[DFT (PBEsol)] Pb5S3Se2 (R-3m), -4.5% uniaxial strain along [0001]: E_strained − E_unstrained = 8.256 meV per atom, uniaxial tensile stress (negative in compression) = -2.084 GPa
[MS-PBEl] Cs2TeN2 (R-3m): volume per atom = 40 Å3/atom
[PET-OMAD-S (machine-learned potential)] SnGeSSe (R3m), ε_biax = +4.5% in the (0001) plane, all other strains zero: E_strained − E_unstrained = 29.91 meV per atom, average in-plane stress (tensile positive) = 4.352 GPa
[HSE06 hybrid DFT] Rb4Pd2AsP3 (Pm): theoretical bandgap = 1.7 eV
[r2SCAN meta-GGA] CsRbTe (F-43m): average electronic part of the relative permittivity = 3.249, isotropically averaged refractive index n(λ → ∞) = 1.802, ne − no = 0.000
[DFT-LDA] strontium dioxide (Immm): theoretical direct band gap = 2.107 eV
[mBEEF] LaAuPdIn (R3m): density of states N(E) averaged over approximately EF ± 0.2 eV = 0.581 states/eV per atom, mean Fermi speed = 5.505 10⁵ m/s
[PET-OMAD-S (machine-learned potential)] SnGa₂Sr₃Si (Imm2): volume per atom = 28 Å3/atom
[r2SCAN meta-GGA] PbYO₂Cl (I4mm): theoretical direct band gap = 3.790 eV
[r2SCAN meta-GGA] AlTi₄C₂S (P6̄m2): density of states N(E) averaged over approximately EF ± 0.2 eV = 0.266 states/eV per atom
[DFT (PBEsol)] Al2S3 (Pbcn): volume per atom = 17 Å3/atom
[HSE06 hybrid DFT] Cd2SnGeN4 (I-4): theoretical direct band gap = 1.275 eV, harmonic average of the effective mass of holes over crystal directions = 0.319 m_0, modulus of rigidity (Hill average) = 65.08 GPa, VRH-averaged elastic modulus E = 170.5 GPa, elastic constant C11 = 212.2 GPa, elastic constant C12 = 117.3 GPa
[RPA@r²SCAN] PdV₄ (Fmmm) (remark: doubtful: it includes the strain energy of another functional's geometry): E_form = -0.1 eV atom⁻¹
[DFT (PBEsol)] Al₂Ca₃Se₆ (R3): modulus of rigidity (Hill average) = 10.85 GPa, VRH-averaged elastic modulus E = 28.19 GPa, elastic constant C11 = 34.55 GPa, elastic constant C12 = 17.34 GPa, elastic constant C13 = 14.14 GPa, elastic constant C33 = 53.02 GPa
[DFT (PBEsol)] HfZn₂O₄ (Cmmm): average electronic part of the relative permittivity = 4.659, isotropically averaged refractive index n(λ → ∞) = 2.158
[r2SCAN meta-GGA] AlZnCu₄ (C2/m), (100)-plane biaxial strain: -0.75% (remark: doubtful: it relaxed to a cell whose proportions differ from the given one's by over 8%): lowest ω_opt(Γ) (< 0 if imaginary) = 108.4 1/cm
[r2SCAN meta-GGA] PbCdSe₂ (C2/m): harmonic average of the effective mass of holes over crystal directions = 0.314 m_0, modulus of rigidity (Hill average) = 25.36 GPa, VRH-averaged elastic modulus E = 66.28 GPa, highest Γ-point phonon frequency of the simulation cell = 159.7 1/cm, E_mix (ref. PbSe and CdSe, both Fm3̄m) = 15.25 meV per atom, Poisson's ratio from the Hill-averaged bulk and shear moduli = 0.307
[HSE03] Ga3P2Sb (I-4m2), +1.6% biaxial strain in the (001) plane: theoretical bandgap = 1.0 eV; vs observed: Ga3P2Sb (alloy, F-43m): band gap 1.7 eV (film, spectroscopic ellipsometry)
[DFT (PBEsol)] beryllium monoxide (P4₂/mnm), ε_biax = +2.4% in the (100) plane, all other strains zero: theoretical bandgap = 6.6 eV; vs observed: unstrained BeO (P63mc): band gap 10.5 eV
[r²SCAN+D3(BJ)] VNa₂KSe₄ (I4̄2m) (remark: doubtful): εs = 10
[rVV10] Hf₃SSe₅ (P31m): E_form = -1.3 eV atom⁻¹
[DFT (PBEsol)] PbGe₃Si (Imm2), uniaxial strain ε = -3% along [010]: density of states N(E) averaged over approximately EF ± 0.2 eV = 0.133 states/eV per atom, E_strained − E_unstrained = 4.826 meV per atom, uniaxial tensile stress (negative in compression) = -2.006 GPa
[r2SCAN meta-GGA] HgZnBe₂S₄ (P4̄2m) (remark: without LO-TO splitting): highest optical phonon frequency at Γ = 536 1/cm
[r2SCAN meta-GGA] AuSr₂O₂Br (R3̄m): crystallographic density Dx = 5.778 g/cm3, mean nearest-neighbour distance = 2.355 angstrom, cell length a = 4.072 angstrom, c lattice constant = 29.07 angstrom, mean Au-site bond distance (CN = 2) = 2.007 angstrom
[rev-vdW-DF2] tetradymite (Bi₂Te₂S) (R3̄m), +2.4% [112̄0]/[0001] shear strain: E_strained − E_unstrained = 1.153 meV per atom, stress in shear = 0.468 GPa
[PET-OMAD-S (machine-learned potential)] AlV₂ (I4/mmm): volume per atom = 14 Å3/atom
[QSGW] ZrSiC2 (P3m1): theoretical bandgap = 1.3 eV
[DFT (PBEsol)] YK₂O₆Br (Fm3̄m) (remark: doubtful): average electronic part of the relative permittivity = 4.327, isotropically averaged refractive index n(λ → ∞) = 2.080
[r²SCAN+rVV10] SnCoCl₅F (P1), at 1 GPa: maximum site-projected spin moment = 2.597 μB
[r2SCAN meta-GGA] Ga₂Rb₂SiGe (P6̄m2): lowest ω_opt(Γ) (< 0 if imaginary) = 44.50 1/cm
[DFT (PBEsol)] chalcopyrite MgSiP2 (I-42d), +0.75% shear strain between [100] and [001]: lowest ω_opt(Γ) (< 0 if imaginary) = 114.8 1/cm
[DFT (PBEsol)] SnSi6C (Pm), -1.5% biaxial strain in the (100) plane (remark: without LO-TO splitting): highest optical phonon frequency at Γ = 744 1/cm